Calculated properties

Task: estimate the DFT (PBEsol) result for the (110) face of Ta2V (I4/mmm) (9.0 Å thick layer).
Answer: calculated energy gap 0.0 eV

Q: What does PBEsol+D3(BJ) give for the (100) face of ordered Sn0.5Ge0.5O2 (Pmn21) (6.2 Å thick layer)?
A: The calculated energy gap is 1.1 eV.

Task: estimate the PBE0@PBE result for the (010) face of ordered Hf0.5Zr0.5O2 (P21/m) (3.6 Å thick layer).
Answer: calculated energy gap 6.2 eV

Task: estimate the MS2 result for the (100) face of PtCuAl4 (I422) (9.2 Å thick layer).
Answer: calculated energy gap 0.0 eV

Q: What does SCAN give for YLuO3 (P3m1)?
A: The calculated energy gap is 4.7 eV.

Task: estimate the PBE+D3(BJ) result for the (010) face of ordered In0.8Ga0.2P0.8As0.2 (Cm) (6.2 Å thick layer).
Answer: calculated energy gap 0.6 eV

Q: What does PBE0@PBE give for InAlGaN3 (Cm)?
A: The calculated energy gap is 2.9 eV.

Task: estimate the HSE06@PBE result for PbSnSeTe (R3m).
Answer: calculated energy gap 0.2 eV

Q: What does HSE06@PBE give for a 2D sheet of α-SnS (5-layer) (remark: doubtful)?
A: The calculated energy gap is 1.3 eV.
In the lab, SnS (orthorhombic monolayer, Pnma) shows an optical gap of 1.4 eV (monolayer, UV-visible absorption).

Task: estimate the DFT (PBEsol) result for cerussite (PbCO3).
Answer: calculated energy gap 3.3 eV
Experimentally, it has a band gap of 4.4 eV.

Task: estimate the HSE06@PBE result for ordered Mg0.5Cd0.5Te (P3m1).
Answer: calculated energy gap 2.2 eV

Task: estimate the PBE0@PBE result for a sheet of InGaSSe (R3m) (2 layers).
Answer: calculated energy gap 2.6 eV